Simulation summary

| Crystal | Space group | Case | experimental value | Theory | Remark | Result |
|---|---|---|---|---|---|---|
| In2AlP2As | P3m1 | (11-20) surface, 8.3 Å film | - | PBE | - | E_vac − E_CBM 3.9 eV |
| BaCu2O2 | I4_1/amd, tetragonal | - | a = 5.722, c = 10.064 Å (diffraction) | PBEsol | - | calculated density 6.038 g/cm^3; mean nearest-neighbour (NN) spacing 1.986 Å; length of lattice vector a 5.695 Å; c 10.05 Å; mean nearest-neighbour (NN) distance of barium for a coordination number of 6 2.776 Å |
| HfSnS4 | C2/m, monoclinic | ultrathin sheet, 1 layer | - | LDA | - | E_vac − E_CBM 6.5 eV |
| SnSi2CGe2 | Imm2, orthorhombic | (010) slab, 5.8 Å film | - | PBEsol+D3(BJ) | doubtful: it includes the strain energy of another functional's geometry | surface energy per unit area 1.3 J/m² |
| wurtzite AlN | P63mc | neutral Al vacancy, 36-atom cell | undoped AlN (wurtzite, P63mc): band gap 5.9 eV (300 K) | LDA | - | theoretical maximum gap around the Fermi energy 3.618 eV; theoretical HOMO-LUMO energy gap ΔE_HL 0.232 eV |
| In2Bi | P-6m2, hexagonal | (11-20) slab, 10.9 Å film | - | LDA | - | E_vac − E_F 4.3 eV |
| GaAl4As4Sb | R3m, rhombohedral | - | - | B3LYP | - | theoretical smallest direct gap 1.796 eV |
| Zr2CN | R-3m, rhombohedral | (11-20) slab, 9.8 Å film | - | PBE | - | average DOS within approximately ±0.2 eV of the Fermi level 0.392 states/eV per atom |
| CoNiSi2 | Pmc21 | (010) surface, 11.5 Å film | - | r2SCAN | - | E_vac − E_F 4.2 eV |
| Sc2GaAlO6 | R3 | neutral Al-on-Sc antisite (site 1 of 2), 40-atom cell | - | PBE | - | avg. 1NN radial relaxation around the defect (+ outward, − inward) -0.121 Å; largest atomic shift in the host crystal 0.157 Å |
| BiSbSTe2 | - | neutral Sb-on-Te antisite (next to 1 Bi and 2 Sb) in a sheet, 20-atom cell, from the pure elements | - | SCAN | doubtful: it includes the strain energy of another functional's geometry | ΔE_f 1.2 eV |
| TiPtSiGe | Pmn2_1, orthorhombic | (100) slab, 5.5 Å film | - | PBE | - | E_vac − E_F 4.4 eV |
| SnGeO4 | P2/c | - | - | r2SCAN+D3(BJ)-ATM | - | theoretical maximum gap around the Fermi energy 2.418 eV; theoretical HOMO-LUMO energy gap ΔE_HL 2.418 eV |
| AlHfN2F | P-6m2, hexagonal | (11-20) slab, 8.3 Å film | - | PBE | - | E_vac − E_VBM 4.0 eV |
| InGaAl4N6 | Cm, monoclinic | neutral interstitial H atom (H_i), 36-atom cell | - | revTPSS | doubtful: the k-mesh, or the interpolation on it, may be too coarse | net spin magnetic moment per cell 0.926 μB |
| silica (SiO2) | P6_322, hexagonal | - | SiO2 (amorphous): electron mass 0.5 m_e (film, tunnelling effective mass, thermally grown thin oxide, Fowler-Nordheim tunnelling) | AM05 | - | average electron effective mass 0.56 m0 |
| MgAg3 | I4/mmm, tetragonal | neutral Mg-on-Ag antisite defect (Mg_Ag) (site 1 of 2), 32-atom cell, Ag-rich | - | PET-MAD-S 1.6 (machine-learned potential) | - | ΔE_f 0.4 eV |
| SnSi3C4 | P3m1, trigonal | (11-20) slab, 6.4 Å film | - | PBEsol | - | E_vac − E_CBM 4.6 eV |
| WMo3Ge4Si4 | P4mm, tetragonal | neutral Si vacancy (V_Si) (next to 4 Ge, 5 Mo and 1 Si), 24-atom cell, from the pure elements | - | PBE | - | ΔE_f 2.3 eV |
| ε-titanium monoxide | - | (10-10) slab, 11.4 Å film | TiO (phase not stated): work function 4.7 eV (photoemission spectroscopy) | LDA | - | E_vac − E_F 3.9 eV |
| CdTeMoO6 | P-421m | sheet, 2 layers | - | r2SCAN+D3(BJ) | - | mean nearest-neighbour (NN) spacing 1.863 Å; thickness excluding van der Waals radii 16.86 Å; mean interlayer spacing ⟨d⟩ 9.064 Å |
| Al3InSb3As | R3m, rhombohedral | - | - | PBEsol | - | calculated density 4.577 g/cm^3; mean nearest-neighbour (NN) spacing 2.590 Å; length of lattice vector a 8.667 Å; c 10.64 Å; mean nearest-neighbour (NN) distance of indium for a coordination number of 4 2.748 Å; mean nearest-neighbour (NN) distance of aluminum for a coordination number of 4 2.628 Å |
| TiW4 | C2/m, monoclinic | (100) slab, 12.8 Å film | - | PBEsol | - | E_vac − E_F 4.5 eV |
| BeZnO2 | I-42d | Au substituting for Zn, 1 in 10 | - | PBE | - | net spin magnetic moment per cell 1 μB; largest single-site spin moment (m_max) 0.345 μB |
| SrCaCu2O4 | P4/mmm | neutral Cu vacancy, 32-atom cell | - | PBE | doubtful | average DOS within approximately ±0.4 eV of the Fermi level 0.244 states/eV per atom |
| BaNa2S2 | P-3m1, trigonal | (11-20) slab, 6.8 Å film | - | HSE06@PBE | - | E_vac − E_VBM 4.9 eV |
| CdHg3Te4 | P-43m, cubic | - | - | PET-MAD-S 1.6 (machine-learned potential) | - | θ_D^el 109.8 K |
| hexagonal close-packed yttrium | - | - | a = 3.645, c = 5.731 Å (α, hcp, 298 K) | PBEsol | - | length of lattice vector a 3.592 Å; c 5.593 Å |
| LaNi2Si | R-3m, rhombohedral | (11-20) slab, 6.0 Å film | - | PBE | - | average DOS within approximately ±0.2 eV of the Fermi level 1.017 states/eV per atom |
| CdSe | - | (110) film, about 9 Å thick | - | HSE06@PBE | - | E_vac − E_CBM 4.2 eV |
| TiTaSi2 | P-6m2, hexagonal | - | - | PBEsol | - | elastic constant C33 352.7 GPa; elastic constant C44 123.8 GPa; VRH Poisson's ratio 0.328 |
| 1T-hafnium diselenide | - | ultrathin sheet, 4 layers | - | HSE06@PBE | - | E_vac − E_CBM 4.8 eV |